[hybrid DFT (HSE06)] Mg3BAsO3 in No. 194: computed lowest direct band-gap energy E_dir = 1.505 eV
[PBE0] cadmium diarsenide in No. 98, -1% equibiaxial strain in (001): computed lowest direct band-gap energy E_dir = 2.079 eV
[hybrid DFT (HSE06)] mercury selenide in No. 59: computed lowest direct band-gap energy E_dir = 0.377 eV; vs experiment: HgSe (F-43m): band gap = 0.0 eV (zero-gap material)
[hybrid DFT (HSE06)] GaAl2N3 in No. 186: computed lowest direct band-gap energy E_dir = 4.629 eV; vs experiment: GaAl2N3 (alloy, P63mc): band gap = 4.87 eV (film, optical transmittance and reflectance)
[hybrid DFT (HSE06)] dolomite-type SrMgC2O6: computed lowest direct band-gap energy E_dir = 7.296 eV
[hybrid DFT (HSE06)] Rb2CdF2I2 in No. 139, -1% equibiaxial strain in (001): computed lowest direct band-gap energy E_dir = 3.670 eV
[HSEsol] CuGaSi2O6 in R32: computed lowest direct band-gap energy E_dir = 2.053 eV
[DFT (PBEsol)] BaBi2O6 in No. 162: computed lowest direct band-gap energy E_dir = 1.560 eV; vs experiment: optical gap = 1.93 eV (diffuse reflectance)
[DFT (PBEsol)] Ca2SSe in R3m, on the lattice of Sr2SSe: computed lowest direct band-gap energy E_dir = 2.484 eV
[Hartree-Fock] AlB2N3 in P-4m2: computed lowest direct band-gap energy E_dir = 12.40 eV
[rSCAN] Rb2PdH6 in Fm-3m, -0.8% uniaxial strain along [110]: computed lowest direct band-gap energy E_dir = 3.778 eV
[DD-PBE0] Ba2TiPbO6 in Amm2: computed lowest direct band-gap energy E_dir = 2.591 eV
[GW (G₀W₀@r2SCAN)] In3Ga5P2As6 in No. 160, +1.2% shear deformation between [1-100] and [0001]: computed lowest direct band-gap energy E_dir = 0.784 eV
[hybrid DFT (HSE06)] Na2CdSnCl6 in R3: computed lowest direct band-gap energy E_dir = 4.009 eV, harmonic average of the effective mass of holes over crystal directions = 1.528 m_e
[hybrid DFT (HSE06)] CsRbOsO2F4 in No. 8, +3% equibiaxial strain in (001): computed lowest direct band-gap energy E_dir = 3.218 eV
[hybrid DFT (HSE06)] Cd5ZnSeS3Te2 in Cm, -3% biaxial strain in the (010) plane: computed lowest direct band-gap energy E_dir = 1.600 eV, E_strained − E_unstrained = 12.01 meV atom⁻¹, avg. in-plane stress (+ = tension) = -2.204 GPa